DFT results

DFT-HSE06 predicts that Ni₂Pt₅Ge (Pbam) has a computed band gap of 0.00 eV.
r2SCAN+rVV10 predicts that BiTeBr (P6₃mc) has a mean electron effective mass of 0.24 electron masses. As measured, BiTeBr (P3m1) has an electron mass of 0.16 m_e (in the basal plane, Shubnikov-de Haas oscillations).
DFT-r2SCAN predicts that MgAgGa₄ (F-43m) has a mean Bader basin volume (Mg) of 7.5 Å³, a mean Bader basin volume (Ag) of 22.1 Å³ and a mean Bader basin volume (Ga) of 20.2 Å³.
r2SCAN+U+rVV10 gives TlV2Cl6 (C2/m) a states at Fermi level with spin-orbit coupling of 0.37 per eV per atom.
r2SCAN+rVV10 predicts that SrGa₂Te₄ (Cccm) has a mean Bader charge (Sr) of 1.51 e, a mean Bader charge (Ga) of 0.71 e and a mean Bader charge (Te) of -0.73 e.
DFT-r2SCAN predicts that Cs₂PtPa₃O₁₂ (R-3m) has an electron mass (in the ab plane) of 4.0 m_e and an electron mass (along c) of 4.1 m_e.
r2SCAN+rVV10 predicts that Nd₃AgSiSe₇ (P6₃) has a hole mass (in the ab plane) of 0.74 m_e and a hole mass (along c) of 3.4 m_e.
DFT-r2SCAN predicts that HoIrIn (P-62m) has a mean Bader charge (Ho) of 1.61 e, a mean Bader charge (Ir) of -1.81 e and a mean Bader charge (In) of 0.20 e.
r2SCAN+U predicts that Mn₃VO₈ (Cmc2₁) has an electron density of states mass of 11 m_e, an effective density of conduction states at 300 K of 9.6e+20 per cm³, a distance to the next conduction band of its spin of 0.00 eV, a hole mass of 13 m_e, a hole density of states mass of 15 m_e and an effective density of valence states at 300 K of 1.5e+21 per cm³.
r2SCAN+rVV10 predicts that CsLiCdBr₄ (P2₁/m) has a quadrupole coupling size (Li) of 0.026 MHz, a highest NQR line (Li) of 0.015 MHz, a field gradient Vzz (Cd) of -10.7 ×10²¹ V/m² and a field gradient's asymmetry (Cd) of 0.76.
DFT-r2SCAN gives Y₅Cu₄Au (P4/mmm) a resistivity times mean free path along worst axis of 17.2 ×10⁻¹⁶ Ω m².
r2SCAN+rVV10 gives CH7F5N4Zr (Pnma) a field gradient Vzz (Zr) of -9.03 ×10²¹ V/m², a field gradient's asymmetry (Zr) of 0.77, a quadrupole coupling size (Zr) of 38.4 MHz, a highest NQR line (Zr) of 10.6 MHz, a field gradient Vzz (C) of 2.55 ×10²¹ V/m² and a field gradient's asymmetry (C) of 0.13.
DFT-r2SCAN gives the 193Ir nuclear gamma resonance (NGR) spectrum of Sr₂Ni₂Ir (Immm) an isomer shift against Ir metal (Ir) of 1.83 mm/s.
r2SCAN+U gives In₂CrSbO₈ (Cmmm) a net magnetic moment of 0.00 μB per atom.
DFT-r2SCAN gives BaCaPt8B2 (P6/mmm) a mean Bader basin volume (Ba) of 22.5 Å³, a mean Bader basin volume (Ca) of 12.6 Å³, a mean Bader basin volume (Pt) of 19.2 Å³ and a mean Bader basin volume (B) of 6.2 Å³.
r2SCAN+U gives Ni₂Mn₃Fe(PO₄)₆ (P1) a nearest neighbours (P–O) of 1.49 Å, a nearest neighbours (Mn–O) of 1.83 Å, a nearest neighbours (Fe–O) of 1.91 Å and a nearest neighbours (Ni–O) of 2.05 Å.
DFT-r2SCAN gives KNa₂PO₃S (Cm) an electron density of states mass of 0.43 m_e, an effective density of conduction states at 300 K of 7.2e+18 per cm³, a distance to the next conduction band of 1.77 eV, a hole mass of 5.1 m_e, a hole density of states mass of 14 m_e and an effective density of valence states at 300 K of 1.3e+21 per cm³.
DFT-r2SCAN gives the 193Ir nuclear gamma resonance (NGR) spectrum of Rh₅IrPt₂ (I4/mmm) an isomer shift against Ir metal (Ir) of 0.76 mm/s.
DFT-r2SCAN predicts that Y₂(SO₄)₃ (C2/c) has a mean Bader basin volume (Y) of 12.2 Å³, a mean Bader basin volume (S) of 3.4 Å³ and a mean Bader basin volume (O) of 15.1 Å³.
DFT-r2SCAN predicts that Rh₄Zn₃Sn (P4/mmm) has a colour CIELAB (L*) of 77, a colour CIELAB (a*) of -1, a colour CIELAB (b*) of 1 and a colour CIELAB (C*) of 2.
DFT-r2SCAN gives Ti₂S₃ (R-3) a nearest neighbours (Ti–S) of 2.45 Å.
DFT-r2SCAN gives Ba2MgZn4Al3 (P-4m2) a quadrupole coupling size (Mg) of 3.18 MHz and a highest NQR line (Mg) of 0.953 MHz.
r2SCAN+rVV10 gives C₉H₅N₂NiS₂ (C2/c) a formation energy of 0.18 eV per atom.
DFT-r2SCAN predicts that Ni₂IrPdSi₂ (P4mm) has a nearest neighbours (Ni–Si) of 2.30 Å, a nearest neighbours (Pd–Si) of 2.36 Å and a nearest neighbours (Ir–Si) of 2.37 Å.